compound	space group	functional	computed band gap [eV]	experiment
Cs3YSb2	Ibam	HSE06	1.3	-
CdCs₂Hg₂STe₃	#12	r2SCAN	1.8	-
Cu₄O₈RaSr	#65	HSE06	2.6	-
strontium tellurite (SrTeO₃)	#61	HSE06	4.5	-
Rb₃Re₄Te₁₀Tl	#146	HSE06	1.7	-
GeSb₂Te	#160	HSE06	0.3	-
As₃Li₅MgZn	#8	r2SCAN	1.6	-
S₂SiZn₂	#31	r2SCAN	1.3	-
GeHg₂Te₄	#121	G0W0 with spin-orbit coupling	1.0	GeHg2Te4 (I-4): band gap 0.4 eV (polycrystal, Goldsmid-Sharp estimate from the measured Seebeck maximum)
sodium lutetium tetrafluoride (NaLuF₄)	#143	HSE06	9.6	-
CuTeCl5	C2	r2SCAN+U+rVV10	1.1	-
CsTa₃Te₃	#11	rev-vdW-DF2	0.0	-